| Crystal | Space group | Case | experiment | Theory | Remark | Result |
|---|---|---|---|---|---|---|
| AlBIn<sub>4</sub>Ir<sub>4</sub> | C2/m, #12 | - | - | DFT (PBEsol) | - | energy of formation -0.3 eV per atom |
| HfPtSe<sub>6</sub>Zr | P3m1, #156 | - | - | rVV10 | - | lowest optical phonon at the zone centre (negative if imaginary) 20.43 cm⁻¹ |
| HfSn2O6 | Cm | - | - | r2SCAN meta-GGA | - | energy of formation -2.4 eV per atom |
| L12 CrPt3 | Pm-3m | - | ordered moment 2.88 μB (for Cr, polarized neutron diffraction) | DFT-LDA | - | density of states within about 0.2 eV of the Fermi level 1.136 states/eV per atom; mean Fermi velocity 3.282 10⁵ m/s; spin polarisation near the Fermi level 58.38 %; largest spin moment on one atom 2.549 μB |
| LuSi | Cmcm, #63 | - | - | vdW-DF2 | - | volume 21 Å³ per atom |
| NbFeNiSi2 | I-4m2 | - | - | MACE-MPA-0 (machine-learned potential) | - | elastic constant C44 94.13 GPa; Poisson's ratio (Hill average) 0.317; longitudinal speed of sound in a polycrystal 6.911 km/s; transverse speed of sound in a polycrystal 3.579 km/s; elastic Debye temperature 508.8 K |
| IrPTi | F-43m, #216 | at 2 GPa | - | SevenNet-0 (machine-learned potential) | without LO-TO splitting | top optical phonon 247 cm⁻¹ |
| AgNaSe<sub>4</sub>Y<sub>2</sub> | P2/m, #10 | at 1 GPa | - | DFT (PBEsol) | - | calculated smallest direct gap 1.770 eV |